Computed values

When cubic TiTaMnIr(1 1 0) [F-43m] (film thickness 4.3 Å) is calculated with SevenNet-l3i5 (machine-learned potential), the surface energy is 1.63 J/m2.

When monoclinic Cs2TaF2Br4(1 1 0) [C2/m] (film thickness 12.2 Å) is calculated with DFT-PBEsol, the work function is 3.35 eV.

We ran PBEsol+SOC on Ru substituting for Sr in scheelite-type SrMoO4 [I41/a] (1 in 4) and found that its net spin moment of the cell is 3.983 μB, its largest spin moment on one atom is 3.180 μB and its largest orbital moment on one atom, in size is 0.290 μB.

We ran DFT-r2SCAN on tetragonal Ti5Co4Al [P4/mmm] (remark: doubtful: it relaxed to a cell whose proportions differ from the given one's by over 8%) and found that its formation energy is -0.42 eV/atom.

When substitutional Pb on the Sn site (site 3 of 4) in tetragonal MgLa2Sn9 [P4/mmm] (site fraction 1/18) is calculated with DFT-r2SCAN, the substitution energy is 0.03 eV.

When tetragonal ZrTa2Al4(1 0 1) [I4/mmm] (film thickness 12.6 Å) is calculated with DFT-HSE06, the density of states within about 0.2 eV of the Fermi level is 0.379 states/eV per atom.

When a neutral Zn-site vacancy (site 2 of 2) in monoclinic HZn2BO4 [P2_1] (32-atom supercell, referenced to the pure elements) is calculated with DFT-PBEsol, the formation energy is 6.05 eV.

In the lab, bulk PtBi2 (Pa-3) shows a band gap of 0 eV (a metal, no gap). When the (110) surface of PtBi2 [Pnnm] (8.6 Å film) is calculated with HISS+SOC, the computed band gap is 0.00 eV.

We ran DFT-PBEsol on a neutral La-site vacancy in cubic CaLaCo4 [F-43m] (supercell size: 24 atoms) and found that its density of states within about 0.4 eV of the Fermi level is 1.392 states/eV per atom, its spin polarisation near the Fermi level is -59.45 %, its net spin moment of the cell is 16.46 μB and its largest spin moment on one atom is 1.374 μB.

We ran OFR2 on trigonal Hf2Ti3N4 [P-3m1] and found that its density of states within about 0.4 eV of the Fermi level is 0.467 states/eV per atom.

We ran DFT-PBEsol on the (010) surface of FeNi5 [Cmmm] (10.4 Å film) and found that its density of states within about 0.2 eV of the Fermi level is 0.991 states/eV per atom and its largest spin moment on one atom is 2.776 μB.

We ran DFT-r2SCAN on orthorhombic MoPd2(0 0 1) [Cmcm] (film thickness 11.1 Å) and found that its surface energy is 1.91 J/m2.